| crystal | space group | system | theory | atomic volume [Å³/atom] | lab value |
|---|---|---|---|---|---|
| Mg3Pd2 | P-3m1 | - | HISS | 19 | - |
| In4GaAs3Sb2 | R3m | +0.5% biaxial strain in the (11-20) plane | PET-OMAD-S (machine-learned potential) | 30 | - |
| PdNi5Na4 | Cm | - | PET-OMat-S (machine-learned potential) | 18 | - |
| AlFeCo2 | Fm-3m | -1.5% uniaxial strain along [111] | DFT (r2SCAN) | 11 | - |
| K2SBr6 | Fm-3m | - | PET-MAD-S 1.6 (machine-learned potential) | 31 | - |
| Ga2Rh3Nb | P4/mmm | - | SevenNet-0 (machine-learned potential) | 15 | - |
| PbHfO3 | R3m | - | PET-MAD-S 1.6 (machine-learned potential) | 14 | PbHfO3 (Pbam): volume = 14.12 Å³/atom (diffraction) |
| Co2NbZr2 | Immm | - | vdW-DF2 | 18 | - |
| Rb2BiSbO4 | C2 | - | MS0 | 22 | - |
| TlNb2 | I4/mmm | - | PBEsol+SOC | 19 | - |
| C15 V2Ta | Fd-3m | - | r2SCAN+SOC | 15 | volume = 15.29 Å³/atom (diffraction) |
| ordered Ga0.5Al0.5P | P3m1 | - | GFN1-xTB (tight binding) | 22 | - |